{"formula": "trigonal La4Te2I3", "sg": "#164", "xc": "HSE06+D3", "volume [Å³/atom]": 34.3}
{"formula": "trigonal Nb6Mg3O11", "sg": "#164", "experiment": "volume 11.80 Å³/atom (diffraction)", "xc": "r²SCAN+U", "volume [Å³/atom]": 11.8}
{"formula": "MgTi4O8", "sg": "F-43m", "xc": "r2SCAN meta-GGA", "volume [Å³/atom]": 11.5}
{"formula": "orthorhombic TaScSm2O7", "sg": "#74", "xc": "HSE06 hybrid DFT", "volume [Å³/atom]": 13.0}